Task: estimate the PBE result for a cubic NbC(001) slab (8.9 Å thin film) (remark: doubtful: it includes the strain energy of another functional's geometry).
Answer: surface formation energy 1.4 J/m2
In the lab, NbC (Fm-3m) shows a mean surface energy of 2.35 J/m².

Q: What does PBEsol give for a CuPt-ordered In2AsSb(11-20) slab (6.7 Å thin film)?
A: The surface formation energy is 0.5 J/m2.

Task: estimate the PBEsol result for β-Si3N4 (P63/m).
Answer: formation energy -1.2 eV atom⁻¹
Experimentally, it has a formation enthalpy of -828 kJ/mol, or -1.226 eV/atom (powder, 298.15 K, fluorine combustion calorimetry).

Task: estimate the r²SCAN result for a two-dimensional structure of GaS (R3m) (1-layer slab).
Answer: E_vac − E_VBM 6.6 eV
Measurements on GaS (P63/mmc) find an ionisation energy of 6.5 eV (ultraviolet photoemission in ultrahigh vacuum).

Q: What does PET-OMat-S (machine-learned potential) give for Co2PtCu (Pmmm)?
A: The shear modulus (VRH average) is 81.66 GPa, the VRH-averaged elastic modulus E is 213.5 GPa, the polycrystalline Poisson's ratio ν (Hill average) is 0.307, the isotropic aggregate V_P is 4.837 km/s, the polycrystalline shear wave velocity is 2.553 km/s and the Θ_D (elastic) is 366.4 K.

Task: estimate the PBE+rVV10L result for Ti2S3Se (Cm) (remark: doubtful).
Answer: density of states N(E) averaged over approximately E_F ± 0.2 eV 0.311 states/eV per atom

Q: What does LDA give for a β-LiGaO2(100) slab (13.5 Å thin film) (remark: doubtful: it includes the strain energy of another functional's geometry)?
A: The surface formation energy is 1.7 J/m2.

Task: estimate the LDA result for a neutral O vacancy (site 2 of 3) in Fe4O3F5 (Amm2) (24-atom cell).
Answer: density of states N(E) averaged over approximately E_F ± 0.4 eV 0.588 states/eV per atom, spin polarization ratio near the Fermi energy -2.18 %, M_tot per cell 0.719 μ_B and largest on-site spin moment 3.648 μ_B

Q: What does PBEsol give for Al2O3 (R3m)?
A: The lattice constant a is 3.017 Å, the c-axis length is 17.32 Å, the mass density is 3.720 g/cm³, the mean nearest-neighbor separation is 1.868 Å and the average distance between Al and its 5 nearest neighbours is 1.901 Å.
In the lab, Al2O3 (corundum, R-3c) shows a density of 3.98 g/cm³.

Q: What does PBE give for cubic Li2S?
A: The lattice constant a is 5.701 Å.
In experiments on it, a = 5.723 Å (diffraction).

Task: estimate the PBEsol result for the (001) surface of Ti3O5 (Cmcm) (5.0 Å film).
Answer: net spin moment 0.0 Bohr magnetons per atom

Task: estimate the LDA result for Na2Li2Ta3NbO12 (R3) (remark: doubtful: the cell and its end members may not have kept one structure).
Answer: mixing energy relative to NaLiNb2O6 and NaLiTa2O6 in the R3 structure 0.961 meV per atom

Q: What does HSE06@PBE give for an AlBNAs(11-20) slab (R3m) (9.8 Å thin film)?
A: The electron affinity χ is 3.6 eV.

Task: estimate the r²SCAN result for a slab model of the (001) surface of Ti2Ag (about 12 Å thick, with zirconium in place of the outermost titanium).
Answer: work function Φ 4.1 eV

Q: What does HSE06 give for a sheet of Sc2Ge2Se5 (P-3m1) (2 layers)?
A: The E_vac − E_VBM is 6.0 eV.

Q: What does LDA give for S substituting for Cl (next to 1 Mg and 2 Zn) in a sheet of Mg2ZnCl6 (1 in 18) (remark: doubtful: it includes the strain energy of another functional's geometry)?
A: The substitution energy is 3.0 eV.